Calculated properties

| Formula | Space group | Case | Method | Remark | Result | experimental value |
|---|---|---|---|---|---|---|
| Na₆AsBi | P6̄m2 | - | PBE | - | formation enthalpy -0.39 eV/atom | - |
| Ga5P2As2Sb | Imm2 | - | WC | - | calculated minimum vertical band gap 0.458 eV | - |
| ordered Ga₀.₅Al₀.₅Sb | R3m | - | PBEsol | - | crystallographic density Dx 4.878 g/cm^3; mean nearest-neighbour distance 2.654 Å | - |
| Co₂TiAl₄ | Cm | uniaxial strain ∥ [001]: -2.25%, transverse dimensions constant | SCAN | - | average DOS within approximately ±0.2 eV of the Fermi level 0.519 states/eV per atom | - |
| MoCoNiSi₆ | P3m1 | - | SevenNet-0 (machine-learned potential) | - | cell volume per atom 13.9 Å³/atom | - |
| Ge4SSe2Te | Pmm2 | - | r2SCAN | doubtful: it includes the strain energy of another functional's geometry | formation enthalpy -0.09 eV/atom | - |
| ordered WS₁.₇₅Se₀.₂₅ | P3m1 | uniaxially strained by -2% along [112̄0] | rev-vdW-DF2 | - | directional harmonic mean hole mass ⟨1/mh*⟩⁻¹ 0.966 m₀; energy relative to the unstrained structure 5.555 meV/atom; uniaxial stress (+ tensile, − compressive) -4.866 GPa | - |
| L12 NbRu3 | Pm-3m | -2.4% biaxial strain in the (001) plane, other dimensions held | PBEsol | - | average DOS within approximately ±0.2 eV of the Fermi level 1.018 states/eV per atom; Fermi velocity averaged over the Fermi surface 5.223 10⁵ m/s; energy relative to the unstrained structure 36.80 meV/atom; direction-averaged in-plane stress σip (positive for tension) -17.83 GPa | - |
| Ti₃Co₃Ge₂Si | P6̄ | - | PBE | - | cell volume per atom 13.5 Å³/atom | - |
| Sc₂Sn₂S₅ | - | atomically thin sheet | LDA | doubtful | vacuum work function 5.76 eV | - |
| InP | - | under biaxial strain of +0.5% in the (001) plane | PBE | - | energy relative to the unstrained structure 0.340 meV/atom; direction-averaged in-plane stress σip (positive for tension) 0.417 GPa | - |
| orthorhombic WP | - | under biaxial strain of +2.25% in the (001) plane | PBE | - | a-axis length 5.885 Å; b-axis length 3.343 Å; c 6.143 Å; crystallographic density Dx 11.80 g/cm^3; mean nearest-neighbour distance 2.485 Å; minimum first-shell coordination distance d_min of P 2.485 Å | WP (MnP-type orthorhombic, Pnma): a = 5.722, b = 3.243, c = 6.211 Å (300 K, Pnma setting, powder X-ray diffraction, on the paper's own axes); unstrained WP (MnP type, Pnma): density = 12.06 g/cm³ (direct density measurement) |
| AgBr | Fm3̄m | at the lattice parameters of AgCl | LDA | without LO-TO splitting | highest-frequency Γ mode without LO–TO splitting 145 cm⁻¹ | unstrained AgBr (NaCl type, Fm-3m): zone-centre TO phonon = 79 cm⁻¹ |
| WSeTe | - | atomically thin sheet, -2% in-plane biaxial strain | WC | - | CBM effective mass 0.49 m₀ | - |
| anatase TiO₂ | - | under biaxial strain of -2% in the (100) plane | HSEsol | - | calculated minimum vertical band gap 3.965 eV | unstrained TiO2 (anatase, I41/amd): smallest direct gap = 3.5 eV |
| Ag₅CuGaSn | Pmm2 | uniaxially strained by +1.5% along [100] | CHGNet 0.3.0 (machine-learned potential) | - | cell volume per atom 17.8 Å³/atom | - |